BInP2 (P-4m2, tetragonal) was studied in PBE, where its incompressibility equals 92 GPa.

GeNi3Si2 (Pm, monoclinic) (+2% uniaxial strain along [001], other dimensions held) was studied in LDA, where its density of states N(E) averaged over approximately E_F ± 0.4 eV equals 0.308 states/eV per atom, its strain energy per atom equals 4.466 meV/atom and its uniaxial stress (tension positive) equals 5.795 GPa.

Within RPBE, FTa2 (Fmmm, orthorhombic) is found to have a density of states N(E) averaged over approximately E_F ± 0.2 eV of 0.591 states/eV per atom and an average electron speed at the Fermi level of 5.080 10⁵ m/s.

perovskite caesium cadmium fluoride was studied in WC (remark: without LO-TO splitting), where its maximum zone-center phonon frequency (no LO-TO splitting) equals 400 cm-1.

ordered Ge0.25Si0.75 (Pmn2_1, orthorhombic) (+3% biaxial strain in the (010) plane, other dimensions held) was studied in PBEsol (remark: without LO-TO splitting), where its maximum zone-center phonon frequency (no LO-TO splitting) equals 464 cm-1. As measured, Ge0.25Si0.75 (diamond-type random alloy, Fd-3m) has a highest zone-centre phonon of 502 cm⁻¹ (film, 300 K, Raman scattering).

Within PBE+SOC, a free-standing 2D crystal of hafnium(IV) selenide (+1% biaxial strain in its plane) is found to have a calculated E_gap of 0.42 eV.

InN4Sc2Y (P2/m, monoclinic) (+1% uniaxial strain along [001]) was studied in GW (G0W0@PBE), where its calculated E_g (direct) equals 1.486 eV.

Within PET-MAD-S 1.6 (machine-learned potential), a sheet of As2S3 (-2% uniaxial strain in its plane, at right angles to a shortest lattice vector) (remark: doubtful: it relaxed to a cell whose proportions differ from the given one's by over 8%; without LO-TO splitting) is found to have a maximum zone-center phonon frequency (no LO-TO splitting) of 390 cm-1.